Calculated properties

We ran SCAN on Rh3Ge2Se2 (space group R-3m) (remark: doubtful: it includes the strain energy of another functional's geometry) and found that its E_form is -0.28 eV/atom.
We ran RPBE on Ge2Pb3C3Sn2 (space group P3m1) and found that its electronic DOS in a window of about ±0.2 eV centered on the Fermi energy is 0.466 states/eV per atom.
We ran DFT-PBEsol on Ni2AuAlSb2 (space group R3m) (-2.4% biaxial strain in the (0001) plane) and found that its electronic DOS in a window of about ±0.2 eV centered on the Fermi energy is 0.384 states/eV per atom, its energy relative to the unstrained structure is 8.993 meV atom⁻¹ and its average in-plane normal stress (+ tensile, − compressive) is -3.505 GPa.
When Zr2CuSe4 (space group Fd-3m) (-0.5% biaxial strain in the (110) plane) is calculated with GFN1-xTB (tight binding), the electronic DOS in a window of about ±0.4 eV centered on the Fermi energy is 0.863 states/eV per atom, the energy relative to the unstrained structure is 0.279 meV atom⁻¹ and the average in-plane normal stress (+ tensile, − compressive) is -0.493 GPa.
We ran HSE06@PBE on ZnSiO3 (space group R3c) and found that its computed direct gap Eg,dir is 5.746 eV.
We ran DFT-PBEsol on LiMnRhO4 (space group Imma) (+2% uniaxial strain along [100]) and found that its lattice parameter a is 5.831 Å, its b-axis lattice constant is 6.058 Å, its unit cell dimension c is 8.108 Å, its theoretical density is 5.306 g/cm³, its mean nearest-neighbour distance is 1.932 Å and its shortest Mn–X distance (X in the first shell) is 1.894 Å.
We ran DFT-PBEsol on MgSnN2 (space group R3m) and found that its E_form is -0.33 eV/atom.
When a sheet of GeS (-1% biaxial strain in its plane) is calculated with DFT-PBE, the energy relative to the unstrained structure is 1.713 meV atom⁻¹ and the mean normal membrane stress (tension positive) is -0.522 N/m.
In the lab, unstrained LiF (Fm-3m) shows a volume of 8.17 Å³/atom (diffraction). We ran WC on wurtzite LiF (space group P63mc) (+1% biaxial strain in the (0001) plane) and found that its V/N is 10.1 Å^3/atom.
We ran RPBE on NaFeSn (space group P6_3/mmc) (remark: not the ground state) and found that its total magnetic moment per atom is 0.90 μB/atom.
We ran DFT-r2SCAN on Sr2CoB6O12 (space group R-3) and found that its total magnetic moment per atom is 0.14 μB/atom.
We ran DFT-PBE on GaFe3O6 (space group R3) (on the lattice of InFe3O6) and found that its total magnetic moment per atom is 0.50 μB/atom.